Sc6As3TeSe2 (space group C2/m) by r2SCAN meta-GGA → volume 21.3 A^3/atom
TmAgSi (space group P6̄2m) by r2SCAN meta-GGA → volume 19.2 A^3/atom
K₂TlTiBr₆ (space group P1̄) by r²SCAN+U+rVV10 → volume 34.0 A^3/atom
Cs₃YF₆ (space group P2₁/c) by r2SCAN meta-GGA → volume 23.8 A^3/atom; vs measured: Cs3YF6 (I4/mmm): volume 23.21 Å³/atom (diffraction)
Nb2Si (space group I4/mcm) by r2SCAN meta-GGA → volume 16.3 A^3/atom
Mg₈Pt₂Ge (space group C2/m) by r2SCAN meta-GGA → volume 19.2 A^3/atom
LuTiF₆ (space group Immm) by r²SCAN+U → volume 17.3 A^3/atom
Ti₄ZnInO₂ (space group P6̄m2) by r2SCAN meta-GGA → volume 13.6 A^3/atom